DFT results

Calculations on CdZn3S3Se (Amm2) with Stillinger-Weber (force field) yield a wavenumber of the lowest-lying optical phonon at the Brillouin zone centre (negative if imaginary) of 88.74 cm⁻¹.
Calculations on Fe2Ni3Cu (P4/mmm) (-1.5% biaxial strain in the (110) plane) with PBEsol yield a relative change in the (110) interplanar spacing of 1.901 %.
With revTPSS, we obtain for SnSb3 (R-3m) a D(E) averaged from about 0.2 eV below to about 0.2 eV above EF of 0.350 states/eV per atom.
With PBEsol, we obtain for Fe2AgGa3 (P4/mmm) (lattice fixed to that of Fe2AgAl3) an average nearest-neighbor distance ⟨dNN⟩ of 2.507 angstrom and a mean radius of the first coordination shell around the gallium site of 2.561 angstrom.
Calculations on La3Se4 (R-3m) with r2SCAN+rVV10 yield an enthalpy of formation of -2.18 eV/atom. As measured, La3Se4 (I-43d) has a formation enthalpy of -1340 kJ/mol (298 K).
With r2SCAN+D3(BJ), we obtain for C4H8N10S8 (P-1) (remark: doubtful) a hole conductivity effective mass (directional harmonic mean) of 2.381 m_e.
Calculations on Co2ZrSi2 (I4/mmm) ((100) in-plane biaxial strain of +3%, no out-of-plane cell relaxation) with HSE06 yield a calculated band gap of 0.00 eV.
Calculations on SrCa3SiGe (Cm) with r2SCAN yield a conduction-band effective mass of 0.25 m_e.
With HSE06+D3, we obtain for C5H6N2O4 (P-1) a calculated lowest direct bandgap of 4.998 eV.
With DD-r2SCANH, we obtain for InS (Pnnm) (+4.5% shear strain between [010] and [001]) a calculated lowest direct bandgap of 2.699 eV. In the lab, unstrained InS (orthorhombic, Pnnm) shows a smallest direct gap of 2.58 eV (single crystal, 10 K, optical absorption).
Calculations on HfScCu2Si2 (P2_1/m) (-1.2% equibiaxial strain in (100)) with PET-OMAD-S (machine-learned potential) yield an E_strained − E_unstrained of 3.405 meV/atom and a mean in-plane normal stress in the tension-positive convention of -3.001 GPa.
Calculations on Ga2Se2Te (I4_1md) with MS-PBEl (remark: doubtful) yield a conduction-band effective mass of 0.19 m_e.
With revTPSS, we obtain for Ir2Cu3Al3 (P3m1) (+0.5% equibiaxial strain in (0001)) a calculated band gap of 0.00 eV.
Calculations on AgZn5 (Cmmm) (-1.2% equibiaxial strain in (001)) with r2SCAN yield a maximum distance from Zn to its first-shell neighbors of 2.787 angstrom and a relative change in the (001) interplanar spacing of 1.174 %.
With LC-ωPBE, we obtain for stillwellite-type strontium borophosphate a calculated band gap of 13.19 eV.
Calculations on C2N4O4S3 (C2/c) (at 1.5 GPa) with HSE06+D3 yield a calculated lowest direct bandgap of 2.649 eV and a hole conductivity effective mass (directional harmonic mean) of 2.499 m_e.
With MACE-MPA-0 (machine-learned potential), we obtain for NpN (Fm-3m) a volume per atom of 14.4 Å³/atom.
Calculations on WNb10 (C2/m) with HSE06 yield an enthalpy of formation of 0.00 eV/atom.
With LAK, we obtain for Au6InGe (I4/mmm) a D(E) averaged from about 0.2 eV below to about 0.2 eV above EF of 0.296 states/eV per atom.
Calculations on CeFeGa2 (Cmcm) with PBEsol (remark: without LO-TO splitting) yield a maximum zone-center phonon frequency (no LO-TO splitting) of 268 cm⁻¹.
With LDA, we obtain for ZrTaSn2Se8 (P2/m) (remark: doubtful: it includes the strain energy of another functional's geometry) an enthalpy of formation of -0.67 eV/atom.
With PBEsol, we obtain for NbIrSi (F-43m) a hole conductivity effective mass (directional harmonic mean) of 0.372 m_e, an isotropic shear modulus μ (Hill approximation) of 87.11 GPa, a Young's modulus (Voigt–Reuss–Hill average) of 230.7 GPa, a stiffness matrix element C11 of 306.2 GPa and a stiffness matrix element C12 of 175.3 GPa.
Calculations on 211 MAX phase Ta2AlC with PET-MAD-S 1.6 (machine-learned potential) yield a volume per atom of 14.3 Å³/atom.
Calculations on AgBC4PN3 (R3m) (-1.2% strain applied along the [11-20] axis) with PBEsol yield an E_strained − E_unstrained of 0.104 meV/atom and a uniaxial normal stress (compression negative) of -0.164 GPa.
Calculations on FeRuGa (P2_1/m) with HSE06 yield a D(E) averaged from about 0.4 eV below to about 0.4 eV above EF of 0.452 states/eV per atom, a spin polarisation of the electronic states near the Fermi level of -22.95 % and a highest spin magnetic moment among all atomic sites of 3.162 μB.
With PET-OMat-S (machine-learned potential), we obtain for CsRbK4Cl6 (C2/m) an enthalpy of formation of -2.09 eV/atom.
With SG4, we obtain for YRu2Cd3 (P6/mmm) (under 5 GPa) a D(E) averaged from about 0.2 eV below to about 0.2 eV above EF of 0.954 states/eV per atom.
With DD-RSH-CAM, we obtain for wolframite indium tantalate ((010) in-plane biaxial strain of +2%, no out-of-plane cell relaxation) a calculated band gap of 5.96 eV.
With HSE06, we obtain for CuAgAl2S2Te2 (C2) (P1 order with 50% unlike pairs) an enthalpy of formation of -0.65 eV/atom.
Calculations on CS2 (carbon disulfide) (P6_3/mmc) (under 1.5 GPa) with r2SCAN-L (remark: doubtful: it includes the strain energy of another functional's geometry) yield an enthalpy difference with respect to the P42/mnm structure of 1451 meV/atom.
Calculations on GdZnAsO (P4/nmm) with LC-ωPBE yield a highest spin magnetic moment among all atomic sites of 6.810 μB.
With PBEsol, we obtain for FeCo2Ga3 (P4/mmm) (+1% equibiaxial strain in (001)) a lattice parameter along the a axis of 2.872 angstrom, a lattice parameter c of 8.432 angstrom, a crystal density of 9.141 g/cm^3, an average nearest-neighbor distance ⟨dNN⟩ of 2.462 angstrom, a minimum first-shell coordination distance d_min of Fe of 2.461 angstrom and a maximum distance from Fe to its first-shell neighbors of 2.461 angstrom.